DFT results

PBE+D3(BJ) predicts that a neutral W vacancy in NbWS2Te2 (P-6m2) (24-atom cell) has a density of states within about 0.4 eV of the Fermi level of 0.585 states/eV per atom.
PBE+D3 gives a two-dimensional structure of Sb2OTe2 (C2/m) (N = 2 layers) an electron affinity of 3.66 eV.
PBE gives Cd5S3Se2 (R3m) a lattice constant a of 4.269 Å, a lattice constant c of 52.35 Å, a density of 4.921 g/cm³, a mean distance to the nearest neighbour of 2.598 Å and a shortest distance between two atoms of 2.566 Å.
Experimentally, ZnS (cubic, F-43m) has an electron affinity of 3.9 eV (298 K). HSE06@PBE gives the (10-10) face of 6H-ZnS (7.7 Å thick layer) an electron affinity of 3.77 eV.
rev-vdW-DF2 gives a two-dimensional structure of 2H-MoTe2 (P63/mmc) (N = 4 layers) a hole mass (harmonic mean over directions) of 1.624 m_e.
PBE predicts that the (111) surface of Ru (Fm-3m) (15.4 Å film) has a density of states within about 0.2 eV of the Fermi level of 1.293 states/eV per atom.
HSE06@PBE gives the (11-20) face of ordered Cd0.25Hg0.25Zn0.5S (P3m1) (5.9 Å thick layer) an electron affinity of 3.67 eV.
PET-MAD-S 1.6 (machine-learned potential) gives ordered PbGe0.5Si4.5C6 (P3m1) a shear modulus (Hill average) of 145.9 GPa, a Young's modulus (Hill average) of 350.5 GPa, a highest zone-centre vibration of the computed cell of 831.7 cm⁻¹, an energy of mixing from PbSi3C4 and GeSi3C4 in the P-43m structure of 3.974 meV/atom, a Poisson's ratio (Hill average) of 0.201 and a longitudinal speed of sound in a polycrystal of 8.619 km/s.
r2SCAN predicts that a neutral tin vacancy defect (VSn) (next to 3 Si and 1 Sn) in ordered Sn0.375Si0.625 (Cmm2) (supercell size: 32 atoms) has a computed gap between filled and empty levels of 0.000 eV.
PW91 gives a two-dimensional structure of Sb2Te3 (R-3m) (N = 2 layers) an ionization potential of 3.88 eV.
In experiments on InN (P63mc), the volume is 15.39 Å³/atom (diffraction). PBE+D3 gives rock-salt InN (Fm-3m) a volume of 12.8 Å³/atom.
PBEsol gives the (100) face of ZrGe (Pnma) (7.0 Å thick layer) a density of states within about 0.2 eV of the Fermi level of 0.532 states/eV per atom.